Computed values

Q: What does HSE06+D3 give for 2,4,6-trichloro-1,3,5-triazine (C2/c)?
A: The theoretical minimum direct energy gap is 5.46 eV, the theoretical density is 1.95 g/cm³ and the decomposition energy ΔEd (compound minus competing phases) is 113 meV/atom.

Task: estimate the r2SCAN+rVV10 result for beryllium imide (P6/m).
Answer: ΔEf -0.8 eV atom⁻¹

Q: What does DFT-r2SCAN give for RbKAgPS₄ (I4̄)?
A: The theoretical band gap Eg is 2.6 eV.

Task: estimate the DFT-HSE06 result for Ta2Ir3ZnSb3 (Imm2).
Answer: magnetization M 0.0 Bohr magnetons per atom

Q: What does PBEsol with the coupling to phonons give for Li4Sr3Ge2Sb2 (Immm)?
A: The electronic heat capacity coefficient γel is 10.10 mJ/(mol K²).

Q: What does r2SCAN+rVV10 give for Tl₃SeI (Cmcm)?
A: The cell volume per atom is 36 A^3/atom.

Task: estimate the r2SCAN+rVV10 result for CsHBr₂ (Pnma).
Answer: theoretical density 3.96 g/cm³, decomposition energy ΔEd (compound minus competing phases) -10 meV/atom and cohesive energy (E_coh) 2.72 eV atom⁻¹

Task: estimate the DFT-r2SCAN result for ScGa3Al2 (P-3m1).
Answer: cell volume per atom 17 A^3/atom

Q: What does r2SCAN+rVV10 give for Zn₂(NH₂)F₃ (Pnma)?
A: The ΔEf is -1.6 eV atom⁻¹.

Task: estimate the DFT-r2SCAN result for DyTaOs₂ (Fm3̄m) (remark: 4f moments left out).
Answer: magnetization M 0.0 Bohr magnetons per atom

Q: What does r2SCAN+rVV10 give for C49 zirconium disilicide?
A: The magnetization M is 0.0 Bohr magnetons per atom.

Q: What does DFT-r2SCAN give for CaYOs₄ (F4̄3m)?
A: The magnetization M is 0.3 Bohr magnetons per atom.

Task: estimate the at 0 K, r2SCAN+rVV10 result for defect chalcopyrite zinc indium telluride.
Answer: max. clamped EO coefficient rij 6.22 pm/V, maximum n³r (clamped) 161.2 pm/V and clamped (n³r/ε)_max with ε along the field 13.78 pm/V

Q: What does DFT-HSE06 give for tsumoite (bismuth monotelluride)?
A: The theoretical band gap Eg is 0.0 eV.

Q: What does DFT-r2SCAN give for La2H5 (P4/mmm)?
A: The ΔEf is -0.7 eV atom⁻¹.

Q: What does DFT-r2SCAN give for Ti₃BC₂ (R3̄m)?
A: The theoretical density is 4.68 g/cm³, the decomposition energy ΔEd (compound minus competing phases) is 52 meV/atom, the cohesive energy (E_coh) is 6.87 eV atom⁻¹ and the N(EF) is 0.36 per eV per atom.

Q: What does DFT-r2SCAN give for Cd(IO3)2 (P21)?
A: The cell volume per atom is 16 A^3/atom.
Experimentally, Cd(IO3)2 (P212121) has a volume of 15.86 Å³/atom (diffraction).

Q: What does DFT-PBEsol give for LuCuSn (P6₃mc)?
A: The ρ(300 K) is 17 uOhm cm.

Q: What does DFT-r2SCAN give for K₂MgSnS₄ (P2/m)?
A: The average electron effective mass is 0.43 mₑ.

Q: What does DFT-r2SCAN give for MgGaCl₃ (Pnma)?
A: The magnetization M is 0.0 Bohr magnetons per atom.

Q: What does DFT-r2SCAN give for TaSeS (P6₃mc)?
A: The cell volume per atom is 22 A^3/atom.

Q: What does DFT-r2SCAN give for NaScTe₂ (I4₁/amd)?
A: The theoretical band gap Eg is 0.9 eV.
As measured, NaScTe2 (R-3m) has a band gap of 1.2 eV (powder, optical absorption).

Q: What does DFT-r2SCAN give for ThPtSn (P63mc)?
A: The theoretical density is 12.33 g/cm³, the cohesive energy (E_coh) is 6.04 eV atom⁻¹ and the N(EF) is 0.099 per eV per atom.

Task: estimate the r2SCAN, for the best-conducting or the mean polarisation result for BiTh₂SbN₂ (Pccm) (wavelength: 1064, thickness: 10).
Answer: lowest plasmon energy (best-conducting or mean polarization) 14.41 eV